According to HSE06, TlGaI4 (P21/c) has a calculated least direct gap of 3.46 eV and a calculated band gap with spin-orbit coupling of 3.17 eV.

At the HSE06 level, AlBiTeO6 (#163) shows a calculated least direct gap of 4.00 eV.

According to HSE06, orthorhombic HfCaO3 has a calculated least direct gap of 6.15 eV, a density of 6.96 g/cm³ and an energy above competing phases of -34 meV/atom.

At the HSE06 level, monoclinic NbPrO4 (remark: 4f levels left out) shows a calculated least direct gap of 5.38 eV.

At the r2SCANh level, ordered Ba0.25Sr0.75Te0.5Se0.5 (#166) shows a calculated least direct gap of 2.66 eV, a density of 4.72 g/cm³ and an energy above competing phases of 46 meV/atom.

According to HSE06, H2SiCO (#62) has a calculated least direct gap of 6.09 eV.

According to HSE06, Ca3SrSiTe2 (#5) has a calculated least direct gap of 1.74 eV.

At the HSE06 level, NiCs2Te3 (#63) shows a calculated least direct gap of 1.28 eV and a calculated band gap with spin-orbit coupling of 1.21 eV.

According to HSE06, ZrZnN2 (#10) has a calculated least direct gap of 2.60 eV and a density of 6.23 g/cm³.

At the HSE06 level, SnSeS (#156) shows a calculated least direct gap of 2.18 eV and a calculated band gap with spin-orbit coupling of 1.52 eV. As measured, SnSeS (alloy, P-3m1) has a band gap of 1.59 eV (nanostructure, diffuse reflectance).

According to r2SCAN+U, Sn6Fe6Zn11O32 (#155) has a calculated least direct gap of 2.15 eV.

According to HSE06+D3, Sn3S4 (P21/c) has a calculated least direct gap of 1.45 eV, a calculated band gap with spin-orbit coupling of 1.28 eV, a density of 5.00 g/cm³ and an energy above competing phases of 128 meV/atom.

At the HSE06 level, gamma-CaSO4 (#180) shows a calculated least direct gap of 7.66 eV.

According to HSE06, Al8Li3FrSb4Te8 (#1) has a calculated least direct gap of 1.72 eV and a calculated band gap with spin-orbit coupling of 1.57 eV.

According to HSE06, Cd3Sb2Br6 (#166) has a calculated least direct gap of 0.88 eV and a calculated band gap with spin-orbit coupling of 0.59 eV.

According to HSE06, Mg2Cu3SbO6 (#12) has a calculated least direct gap of 2.47 eV and a calculated band gap with spin-orbit coupling of 2.46 eV.

At the HSE06 level, Ca10As2S7 (Cmc21) shows a calculated least direct gap of 1.41 eV and a calculated band gap with spin-orbit coupling of 1.41 eV.

At the HSE06 level, hexagonal Dy(OH)3 (P63/m) (remark: 4f levels left out) shows a calculated least direct gap of 5.54 eV.

At the HSE06 level, LuSiBO5 (#14) shows a calculated least direct gap of 7.44 eV.

At the r2SCAN level, Lu2LaO3N (#62) shows a calculated least direct gap of 1.76 eV.

At the HSE06 level, TlGeAsO6 (#10) shows a calculated least direct gap of 2.50 eV and a calculated band gap with spin-orbit coupling of 2.39 eV.

According to HSE06, VLi2F6 (#148) has a calculated least direct gap of 2.79 eV.

At the HSE06 level, GaAg2LaSe4 (#23) shows a calculated least direct gap of 1.01 eV, a calculated band gap with spin-orbit coupling of 0.75 eV, a density of 6.20 g/cm³ and an energy above competing phases of 69 meV/atom.

According to HSE06, CuLuSe2 (#12) has a calculated least direct gap of 2.14 eV.